{"compound": "Ag₅Cu₄(10-10) surface", "space_group": "P31m, trigonal", "system": "8.3 Å film", "method": "r2SCAN", "calculated band gap Eg [eV]": 0.00}
{"compound": "Nb₂Sn", "space_group": "I4/mmm, tetragonal", "method": "MVS", "electronic DOS in a window of about ±0.2 eV centered on the Fermi energy [states/eV per atom]": 0.444, "Fermi-surface average of vF [10⁵ m/s]": 4.826}
{"compound": "BeAg₂GeSe₄", "space_group": "I-4, tetragonal", "system": "Bi replacing Se, 1 in 16", "method": "r2SCAN+D3(BJ)-ATM", "cell spin magnetic moment [μ_B]": 1, "largest local magnetic moment (spin contribution) [μ_B]": 0.206}
{"compound": "Pt₇Cu₅(010) surface", "space_group": "C2/m, monoclinic", "system": "12.1 Å film", "method": "HSE06", "calculated band gap Eg [eV]": 0.00}
{"compound": "MoB", "space_group": "Pnma", "method": "r2SCAN", "B0 [GPa]": 322, "measured": "MoB (I41/amd): bulk modulus = 311 GPa (powder, angle-dispersive X-ray diffraction in a diamond anvil cell)"}
{"compound": "full-Heusler TiMn₂Al", "method": "r2SCAN", "remark": "doubtful", "electronic DOS in a window of about ±0.4 eV centered on the Fermi energy [states/eV per atom]": 0.749, "DOS spin polarization near EF [%]": -16.47, "largest local magnetic moment (spin contribution) [μ_B]": 2.769}
{"compound": "Zn2SeTe", "space_group": "P1", "system": "P substituting for Se (site 1 of 2), 1 in 8", "method": "optPBE-vdW", "calculated widest band gap in the vicinity of the Fermi level [eV]": 1.046, "calculated electronic gap between occupied and empty levels [eV]": 0.000, "measured": "undoped ZnSe0.5Te0.5 (alloy, F-43m): band gap = 2.3 eV"}
{"compound": "CaNi₂In₂", "space_group": "I4/mmm, tetragonal", "system": "neutral Ca antisite on the In site, 25-atom cell, from the pure elements", "method": "PET-OMat-S (machine-learned potential)", "ΔEf [eV]": 0.33}
{"compound": "CsRb3Ag2PAs", "space_group": "Pm", "method": "MACE-MPA-0 (machine-learned potential)", "G_VRH [GPa]": 8.12, "modulus of elasticity (Hill average) [GPa]": 21.27, "frequency of the highest optical mode at Γ in the computed cell [cm^-1]": 276.1, "energy relative to the composition-weighted average of Cs₄Ag₂PAs and Rb₄Ag₂PAs in their Amm2 forms [meV atom⁻¹]": 4.384, "νH": 0.310, "longitudinal wave velocity of the polycrystalline aggregate [km/s]": 2.602}
{"compound": "Ag₄Al₃(100) surface", "space_group": "Immm, orthorhombic", "system": "7.6 Å film", "method": "HSE03", "work function Φ [eV]": 4.21}
{"compound": "Rb₂SrZn₂Se₃S", "space_group": "Cm, monoclinic", "method": "WC", "remark": "doubtful: it includes the strain energy of another functional's geometry", "energy relative to the composition-weighted average of Rb₂SrZn₂S₄ and Rb₂SrZn₂Se₄ in their C2/m forms [meV atom⁻¹]": 8.897}
{"compound": "In4AlAs5", "space_group": "I-4", "system": "(100) surface, 19.0 Å film", "method": "N12-SX", "CBM depth below vacuum [eV]": 3.29}